Simulation summary

Crystal, Symmetry, Case, Theory, Remark, Result, measured
La2FeCoO6, #12, -, DFT-PBEsol, -, ΔHf -2.45 eV/atom, -
CsCdI2Br, #69, -, DFT (LDA), doubtful, directionally averaged hole effective mass (harmonic mean) 1.067 mₑ, -
titanium orthosilicate (TiSiO4), #65, "[001] axis strained by +2%, remaining dimensions unchanged", DFT-PBE, without LO-TO splitting, maximum zone-center phonon frequency (no LO-TO splitting) 808 1/cm, -
Cs2BrI, P4/mmm, -, PET-OMAD-S (machine-learned potential), -, ΔHf -1.76 eV/atom, -
silicon carbide (SiC), #58, -, SevenNet-l3i5 (machine-learned potential), -, atomic volume 11.0 Å^3/atom, "SiC (24-layer polytype, R3m): volume = 10.37 Å³/atom (diffraction)"
ordered W0.5Mo0.5SeTe, #156, -1% biaxial strain parallel to (0001), PBE+rVV10L, -, directionally averaged hole effective mass (harmonic mean) 1.148 mₑ, -
Sc3CoC4, #71, -, DFT-PBEsol, -, density of states within about 0.2 eV of the Fermi energy 0.394 states/eV per atom, -
CaCuOS, #63, -, DFT-PBE, -, atomic volume 15.5 Å^3/atom, -
tungsten trioxide (WO3), #63, -2% strain applied along the [100] axis, MACE-MPA-0 (machine-learned potential), without LO-TO splitting, maximum zone-center phonon frequency (no LO-TO splitting) 864 1/cm, -
calcium metaantimonate (CaSb2O6), #162, keeping the PbSb2O6 lattice, DFT-PBE, -, directionally averaged hole effective mass (harmonic mean) 4.056 mₑ, -
In3AuSn, Cm, +2.4% biaxial strain in the (001) plane, PET-MAD-S 1.6 (machine-learned potential), -, "strain energy Es 4.749 meV atom⁻¹; average in-plane normal stress (+ tensile, − compressive) 1.272 GPa", -
In4GeO8, #12, -, DFT-PBE, -, electron effective mass m* 0.21 mₑ, -
anti-CdI2-type dititanium oxide, -, at 6 GPa, DFT-PBEsol, -, relative volume variation -2.842 %, -
titanium aluminum carbide 312 MAX phase, -, -3% biaxial strain parallel to (0001), DFT (LDA), "doubtful: the average over energy may be far from the value at the Fermi level itself, and can even change the other way", density of states within about 0.4 eV of the Fermi energy 0.361 states/eV per atom, -
scandium monoselenide (ScSe), #225, keeping the ScS lattice, DFT (LDA), -, K0 174 GPa, -
BiSbSe3, #62, -, DFT (LDA), -, atomic volume 26.6 Å^3/atom, -
SrCaHf2O6, P4/mmm, -, SevenNet-0+D3(BJ) (machine-learned potential), without LO-TO splitting, maximum zone-center phonon frequency (no LO-TO splitting) 818 1/cm, -
In2AlP3, P3m1, -, GW (G0W0 from PBE), -, theoretical minimum direct band gap 1.777 eV, -
vanadium diselenide (VSe2), -, "atomically thin sheet, uniaxially strained by +1% along a shortest lattice vector, transverse dimensions unchanged", PET-OMat-S (machine-learned potential), not the ground state, "strain energy Es 0.568 meV atom⁻¹; in-plane uniaxial stress (+ tensile, − compressive) 0.565 N/m", -
PbSiSe3, #160, +1.6% biaxial strain parallel to (0001), rev-vdW-DF2, -, a 3.722 Å; c-axis lattice parameter 31.12 Å; mass per unit volume 6.301 g cm⁻³; average nearest-neighbor distance 2.645 Å; smallest first-neighbour distance of selenium 2.554 Å; longest Se–X distance (X = first-shell neighbor) 2.768 Å, -
ordered AlAs0.75Sb0.25, #160, +1.2% biaxial strain parallel to (10-10), PET-OMAD-S+D3(BJ) (machine-learned potential), -, atomic volume 24.0 Å^3/atom, -
ε-tantalum nitride, #189, -, DFT-r2SCAN, -, density of states within about 0.2 eV of the Fermi energy 0.086 states/eV per atom, -
cupric oxide (CuO), #225, -, AM05, -, density of states within about 0.2 eV of the Fermi energy 0.716 states/eV per atom; average electron speed at the Fermi level 4.715 10⁵ m/s, -
Pb2ZrSnO6, #42, -, PET-OMAD-S+D3(BJ) (machine-learned potential), -, E − E(Pmm2 ordering) -14.00 meV atom⁻¹, -
Ba2ZrSnO6, #123, "[100] axis strained by +1%, remaining dimensions unchanged", DFT-PBEsol, -, electron effective mass m* 0.31 mₑ, -
rutile hafnium oxide, #136, "[100] axis strained by +3.6%, remaining dimensions unchanged", DFT-PBEsol, -, strain energy Es 13.08 meV atom⁻¹; uniaxial stress (tension positive) 9.661 GPa, -
GaAl2PAs2, Cm, -, DFT-PBEsol, -, atomic volume 22.0 Å^3/atom, -
CuAl, #187, -, EAM (force field), doubtful: it relaxed to a cell whose proportions differ from the given one's by over 8%, atomic volume 14.3 Å^3/atom, CuAl (C2/m): volume = 14.03 Å³/atom (diffraction)
rorisite (CaFCl), P4/nmm, at 10 GPa, DFT-PBEsol, -, relative volume variation -11.48 %, -
HfPtS4, #10, "(100) plane strained biaxially by +1.5%, remaining dimensions unchanged", MS2, -, theoretical minimum direct band gap 1.333 eV, -
RuVNi2Si8, #123, -, PET-OMat-S (machine-learned potential), -, K0 146 GPa, -
LiGe3P3, #26, -, SevenNet-l3i5 (machine-learned potential), -, lowest q = 0 optical phonon frequency ν_opt (minus sign if imaginary) 41.12 1/cm, -